Calculations on Ag₂Al intermetallic in Pmmn, no. 59 (-1.5% (001) biaxial strain) with GGA-PBEsol yield a N(E) within ~0.2 eV of E_F of 0.315 states/eV per atom, a strain energy of 3.510 meV atom⁻¹ and an average of the two in-plane principal stresses (tension taken as positive) of -2.483 GPa.

Calculations on scandium rhodium germanide (ScRhGe) in P6̄2m, no. 189 (uniaxial strain ∥ [112̄0]: -0.8%) with HISS yield a N(E) within ~0.2 eV of E_F of 0.218 states/eV per atom, a strain energy of 0.744 meV atom⁻¹ and a stress along the uniaxial loading direction (positive for tension) of -1.944 GPa.

With revTPSS, we obtain for PtAg2CuIn2 in P3m1 a N(E) within ~0.2 eV of E_F of 0.256 states/eV per atom.

With GGA-PBEsol, we obtain for PuTl₃ intermetallic in Pm3̄m, no. 221 a heat of formation of -0.19 eV atom⁻¹.

With SevenNet-0 (machine-learned potential), we obtain for D023 MnPd₃ (-1.5% (001) biaxial strain) an average volume per atom of 15.1 Å³ per atom. As measured, unstrained MnPd3 (I4/mmm) has a volume of 14.83 Å³/atom (diffraction).

With PBEsol+DMFT, we obtain for A15 Cr₃Si (+1% (001) biaxial strain) a largest persistent d-electron local moment in the paramagnet of 0.135 μB, a largest unscreened (instantaneous) d-shell local moment of 1.928 μB and a ratio of the quasiparticle effective mass to the band mass of 1.249.

Calculations on Al₅Sb₃Te₃ in Pmm2, no. 25 (+1.5% (001) biaxial strain) with HSE yield a theoretical electronic band gap of 1.44 eV.

Calculations on S₂TeY₂ in P3̄m1, no. 164 with WC yield a hole effective mass (harmonic mean over directions) of 0.358 mₑ.

Calculations on MgTi2O4 in Fd-3m (-2.4% uniaxial strain along [111]) with PET-OMAD-S (machine-learned potential) yield a strain energy of 2.258 meV atom⁻¹ and a stress along the uniaxial loading direction (positive for tension) of -2.835 GPa.

Calculations on GeNScTi in P3̄m1, no. 164 with r²SCAN yield a heat of formation of -1.35 eV atom⁻¹.

Calculations on PtBi intermetallic in P6₃/mmc, no. 194 (at the lattice parameters of PtSb) with PET-OMat-S (machine-learned potential) yield a Hill shear modulus of 31.46 GPa, a modulus of elasticity (Hill average) of 88.67 GPa, an elastic stiffness coefficient c11 of 196.7 GPa, an elastic stiffness coefficient c12 of 158.8 GPa, an elastic stiffness coefficient c13 of 135.6 GPa and an elastic stiffness coefficient c33 of 212.3 GPa.

Calculations on lithium selenide (LiSe₂) in Pa3̄, no. 205 with r2SCAN-L yield a N(E) within ~0.4 eV of E_F of 0.915 states/eV per atom.